First-principles data

| Crystal | Symmetry | Case | experiment | Functional | Remark | Result |
|---|---|---|---|---|---|---|
| trigonal NaInSnF6 | P312 | - | - | LDA | - | energy of formation -2.6 eV/atom |
| CuPt-ordered Ga2AsP | - | - | - | LDA | - | volume 21 Å³/atom |
| HfZrNi4B4 | Cmmm | - | - | PBEsol | - | computed band gap 0.0 eV |
| trigonal TiNbV2N4 | P3m1 | - | - | PBEsol | - | density of states within about 0.2 eV of the Fermi level 0.461 states/eV per atom; shear modulus (Hill average) 79.87 GPa; Young's modulus (Hill average) 217.8 GPa; elastic constant C11 349.8 GPa; elastic constant C12 290.2 GPa; elastic constant C13 123.2 GPa |
| tetragonal MgVRu2 | P4/mmm | - | - | r2SCAN | - | volume 14 Å³/atom |
| rhombohedral MgInAlO4 | R3m | +2% uniaxial strain along [0001] | - | r2SCAN+rVV10 | - | computed smallest direct gap 3.408 eV |
| orthorhombic Ca5TeSe4 | Immm | at 1 GPa | - | r2SCAN | - | longest distance from Te to its first shell of neighbours 3.107 Å; change in volume -1.946 % |
| LaPd4Pt | Cmmm | - | - | PBEsol | - | longitudinal speed of sound in a polycrystal 4.548 km/s; transverse speed of sound in a polycrystal 2.285 km/s; elastic Debye temperature 291.2 K |
| cubic HfPtSi | F-43m | - | - | PET-OMAD-S (machine-learned potential) | without LO-TO splitting | top optical phonon 266 cm-1 |
| MgZn4O5 | C2/m | - | Zn0.8Mg0.2O (alloy, Fm-3m): smallest direct gap 4.73 eV (film, abstract says band gap) | WC | - | computed smallest direct gap 1.648 eV |
| orthorhombic AuC2N3 | Cmcm | - | - | LDA | doubtful: it relaxed to a cell whose proportions differ from the given one's by over 8% | volume 13 Å³/atom |
| Na2LiSbSe4 | I-4 | - | - | r2SCAN | - | static permittivity 18 |
| orthorhombic Sc7GaN8 | Cmmm | - | - | PET-OMat-S (machine-learned potential) | - | energy of formation -1.7 eV/atom |
| InAl4PAs4 | Imm2 | - | - | AM05 | - | energy of formation -0.4 eV/atom |
| La2Rh3Ge | R-3m | - | - | HSE06 | - | density of states within about 0.2 eV of the Fermi level 0.414 states/eV per atom |
| trigonal CaLi2S2 | P-3m1 | - | - | mBEEF | - | computed smallest direct gap 4.873 eV |